DFT results

## WTe2 (Pmn21), sheet, 2 layers
PBE+D3(BJ) results
work function: 4.36 eV
experiment: WTe2 (Pmn21): work function 4.9 eV ((001) face, laser ARPES)

## ordered Ge<sub>0.25</sub>Si<sub>0.75</sub> (11-20) (R3m, #160), film thickness: 3.9 Å, termination: H
PBE0@PBE results
computed smallest direct gap: 3.525 eV

## TaNbAsP (010) (Imm2, #44), 6.8 Å thin film
LDA results
remark: doubtful: it includes the strain energy of another functional's geometry
surface energy: 2.83 J/m²

## Ga5As4Sb (Imm2), (010) surface, 10.2 Å film
r²SCAN results
ionization potential: 4.83 eV

## LaIrGe3 (I4mm)
r²SCAN results
lattice constant a: 4.450 Å
lattice constant c: 10.10 Å
experiment: a = 4.434 Å (single crystal, 300 K, single-crystal X-ray diffraction)

## Ru3Ga (P63/mmc), neutral Ga vacancy, 24-atom cell, Ga-rich
PBEsol results
formation energy: 2.62 eV

## ScTi<sub>2</sub>N<sub>3</sub> (Immm, #71)
PET-OMAD-S (machine-learned potential) results
shear modulus (Hill average): 172.8 GPa
Young's modulus (Hill average): 412.6 GPa
highest zone-centre vibration of the computed cell: 620.1 cm⁻¹
energy of mixing from TiN and ScN in the Fm-3m structure: -0.986 meV/atom
Poisson's ratio (Hill average): 0.194
longitudinal speed of sound in a polycrystal: 9.389 km/s

## NbV<sub>3</sub>O<sub>8</sub> (P2/m, #10)
SevenNet-0 (machine-learned potential) results
shear modulus (Hill average): 57.54 GPa
Young's modulus (Hill average): 154.8 GPa

## PdPTe (Cm)
PBE results
density of states within about 0.2 eV of the Fermi level: 0.422 states/eV per atom
mean Fermi velocity: 7.581 10⁵ m/s

## Si8CGe7 (Amm2), As substituting for Ge (site 2 of 4), 14.3% As
GFN1-xTB (tight binding) results
density of states within about 0.4 eV of the Fermi level: 0.145 states/eV per atom

## chalcopyrite CuAlSe<sub>2</sub> (110), 3.9 Å thin film
LDA results
ionization potential: 6.06 eV

## AuAg, slab cut parallel to the (11-20) plane, ~9 Å thick ({110} of the parent cubic lattice)
WC results
density of states within about 0.2 eV of the Fermi level: 0.323 states/eV per atom

## W<sub>2</sub>TaMo (Ama2, #40)
EAM (force field) results
volume: 16.7 Å³ per atom

## TiWO<sub>5</sub> (Pmn2<sub>1</sub>, #31)
r²SCAN results
computed smallest direct gap: 2.191 eV

## Mg5ZnO6 (Cmmm), neutral Mg vacancy (site 3 of 3), 24-atom cell
PBE+D3 results
remark: doubtful: the moment doesn't fit the electron count, so bands are partly filled on this k-mesh
computed widest gap near the Fermi level: 3.182 eV
computed gap between filled and empty levels: 0.000 eV

## Nb2CN (Pmmn), (001) surface, 12.5 Å film
PBEsol results
surface energy: 2.19 J/m²

## BiSbSeTe<sub>2</sub> (R3m, #160)
PBE+D3(BJ) results
volume: 30.7 Å³ per atom

## thiogallate-type CdAl<sub>2</sub>S<sub>4</sub>
HSE06@PBE results
computed widest gap near the Fermi level: 3.989 eV
computed gap between filled and empty levels: 3.989 eV
experiment: band gap 4.2 eV (tetragonal, approximate)

## Ta<sub>5</sub>NbC<sub>6</sub> (C2/m, #12)
SevenNet-0 (machine-learned potential) results
lowest optical phonon at the zone centre (negative if imaginary): 67.60 cm⁻¹

## Bi<sub>2</sub>Sb<sub>2</sub>Se<sub>3</sub>Te<sub>3</sub>, neutral V<sub>Se</sub> center (site 2 of 3) in a sheet, supercell of 20 atoms
PBEsol results
remark: doubtful
electron affinity: 4.62 eV

## α-Ta, neutral H<sub>i</sub> center, 32-atom simulation cell, with respect to the elemental phases
SevenNet-0 (machine-learned potential) results
formation energy: -0.43 eV

## Ta<sub>2</sub>O<sub>5</sub> (010) (Cmmm, #65), 6.5 Å thin film
PBE results
electron affinity: 3.66 eV
experiment: Ta2O5 (phase not stated): electron affinity 3.3 eV

## MoSeTe (Cm, #8), ultrathin sheet, 2 layers thick
HSE06@PBE results
remark: doubtful
electron affinity: 3.77 eV

## ordered Mg<sub>0.5</sub>Zn<sub>0.5</sub>O (P3m1, #156), Mn<sub>Zn</sub> center (site 3 of 3), doped with 16.7% manganese
PBE+U results
computed gap between filled and empty levels: 0.000 eV